| crystal | space group | case | functional | remark | result | experimental value |
|---|---|---|---|---|---|---|
| K2Li2SrP2 | R-3m | -3% biaxial strain in the (0001) plane | PET-MAD-S 1.6 (machine-learned potential) | - | energy difference ΔE with respect to the unstrained lattice 10.37 meV atom⁻¹; half-trace of the in-plane stress tensor (compression negative) -1.795 GPa | - |
| ZnNiGe₆N₆ | Fm-3m, No. 225 | - | r²SCAN | - | V/N 31.0 Å3/atom | - |
| As₂SnTeSe₄ | P1, No. 1 | same cell size and shape as Sb₂SnTeSe₄ | OFR2 | - | hole eff. mass (directional harmonic avg.) 0.881 m_0 | - |
| Ti9Cd3CN2 | P-3m1 | - | r²SCAN | - | formation energy -0.79 eV atom⁻¹ | - |
| Sc4CdCu2Zn | R-3m | -0.75% biaxial strain in the (0001) plane | GGA-PBEsol | - | density of states within about 0.2 eV of the Fermi energy 0.882 states/eV per atom; energy difference ΔE with respect to the unstrained lattice 1.160 meV atom⁻¹; half-trace of the in-plane stress tensor (compression negative) -1.395 GPa | - |
| intermetallic Nb₆Cr₂Sn | Imm2, No. 44 | biaxial ε_∥ = -1.5%, (001) plane | DFT-LDA | - | calculated band gap 0.00 eV | - |
| Cu₂SiSe₃ | Cc, No. 9 | - | B3LYP | - | calculated lowest direct band-gap energy E_dir 1.721 eV | - |
| C₁₂H₂₀CoN₂O₁₂ | C2/m, No. 12 | at 1.5 gigapascals | r2SCAN+rVV10 | - | largest single-site spin moment (m_max) 2.670 μB | - |
| AlMo8 | I4/mmm | - | PET-OMat-S (machine-learned potential) | - | formation energy -0.06 eV atom⁻¹ | - |
| AlMn₂B₂ MAB phase | - | biaxial ε_∥ = +2.4%, (001) plane | r2SCAN+rVV10 | - | density of states within about 0.2 eV of the Fermi energy 0.368 states/eV per atom; spin polarisation in the vicinity of the Fermi level 32.86 %; largest single-site spin moment (m_max) 0.617 μB | unstrained AlMn2B2 (Cmmm): ordered moment 0.71 μB (for Mn, 1.6 K, neutron powder diffraction) |
| Ti2Co3Ni2Al3 | P4mm | at 4 GPa | r²SCAN | doubtful: the cells may be in different spin or electronic states, so their differences needn't come from the stated change | density of states within about 0.2 eV of the Fermi energy 0.606 states/eV per atom; spin polarisation in the vicinity of the Fermi level 7.17 %; largest single-site spin moment (m_max) 1.177 μB | - |
| Sr₂HgPBi | P2₁/m, No. 11 | - | GGA-PBEsol | - | wavenumber of the lowest-lying optical phonon at the Brillouin zone centre (negative if imaginary) 28.53 cm-1 | - |
| lanthanum silver oxide (LaAg₃O₄) | Pm-3n, No. 223 | - | MS1 | doubtful: it includes the strain energy of another functional's geometry | formation energy -1.16 eV atom⁻¹ | - |
| thallium aluminum fluoride (Tl₂AlF₆) | C2/m, No. 12 | - | SevenNet-0 (machine-learned potential) | doubtful: it relaxed to a cell whose proportions differ from the given one's by over 8% | formation energy -2.52 eV atom⁻¹ | - |
| Zr₇HfC₄N | R3m, No. 160 | - | r²SCAN | - | formation energy -1.04 eV atom⁻¹ | - |
| Sc₆SeTe₈ | P3m1, No. 156 | - | DFT-LDA | - | calculated lowest direct band-gap energy E_dir 0.878 eV | - |
| Ti2IrCo | R-3m | - | HSE12s | - | density of states within about 0.4 eV of the Fermi energy 0.342 states/eV per atom; largest single-site spin moment (m_max) 2.010 μB | - |
| intermetallic PtNi₂CuTi₄ | P4mm, No. 99 | - | r²SCAN | - | B_0 168 GPa | - |
| Al8N4AsP3 | Cm | +0.75% uniaxial strain along [010] | r²SCAN | - | energy difference ΔE with respect to the unstrained lattice 0.512 meV atom⁻¹; uniaxial stress (tension positive) 1.521 GPa | - |
| MgSc2Ir | P4/mmm | - | PET-OMat-S (machine-learned potential) | - | VRH shear modulus G 24.85 GPa; Hill-averaged Young's modulus 65.48 GPa; elastic stiffness constant C11 132.2 GPa; elastic stiffness constant C12 45.81 GPa; elastic stiffness constant C13 63.89 GPa; elastic stiffness constant C33 53.35 GPa | - |
| ZrVS₂Se₂ | P-3m1, No. 164 | at 3 gigapascals | rev-vdW-DF2 | doubtful: the average over energy may be far from the value at the Fermi level itself, and can even change the other way | density of states within about 0.2 eV of the Fermi energy 0.377 states/eV per atom; spin polarisation in the vicinity of the Fermi level 24.82 % | - |
| zirconium selenide (ZrSe₃) | P2₁/m, No. 11 | biaxial ε_∥ = +3%, (001) plane | r2SCAN-L | - | median optical excitation energy 4.135 eV | - |
| Pb2SnS3 | Immm | started as Immm | SevenNet-0 (machine-learned potential) | - | formation energy -0.49 eV atom⁻¹ | - |
| Sr3NbN3 | Cmcm | - | HSE | - | calculated lowest direct band-gap energy E_dir 1.702 eV | - |
| Si₅CSn₄ | R3m, No. 160 | at 1.5 gigapascals | r²SCAN | - | V/N 23.0 Å3/atom | - |
| ordered CdS₀.₂₅Se₀.₇₅ | P3m1, No. 156 | - | GGA-PBEsol | - | lattice parameter a 4.262 Å; lattice constant c 13.91 Å; density 5.452 g cm⁻³; average nearest-neighbor distance ⟨d_NN⟩ 2.593 Å | - |
| ordered Mg₀.₅Zn₀.₅LaSn | Immm, No. 71 | - | PET-MAD-S 1.6 (machine-learned potential) | - | VRH shear modulus G 24.88 GPa; Hill-averaged Young's modulus 63.81 GPa; Poisson's ratio (Voigt–Reuss–Hill average) 0.282; polycrystalline longitudinal sound velocity 3.677 km s⁻¹; transverse sound velocity v_t of the polycrystalline aggregate 2.025 km s⁻¹; Debye temperature from elastic constants 222.4 K | - |
| intermetallic Zr₄PtCu | I422, No. 97 | biaxial ε_∥ = -1%, (100) plane | HSE | - | calculated band gap 0.00 eV | - |
| Bi₂SbGaSe₆ | R3m, No. 160 | - | r2SCAN+D3(BJ) | - | V/N 26.6 Å3/atom | - |
| ruthenium boride (Ru₂B₃) | P6₃/mmc, No. 194 | - | HSE | - | V/N 9.2 Å3/atom | volume 9.36 Å³/atom (diffraction) |
| strontium lithium phosphide (SrLiP) | P6₃/mmc, No. 194 | - | r²SCAN | - | elastic stiffness constant C33 77.45 GPa; elastic stiffness constant C44 39.87 GPa; Poisson's ratio (Voigt–Reuss–Hill average) 0.175; polycrystalline longitudinal sound velocity 5.683 km s⁻¹; transverse sound velocity v_t of the polycrystalline aggregate 3.568 km s⁻¹; Debye temperature from elastic constants 415.5 K | - |
| yttrium palladium antimonide (YPdSb₂) | P4/nmm, No. 129 | - | HSE12 | - | density of states within about 0.4 eV of the Fermi energy 0.415 states/eV per atom | - |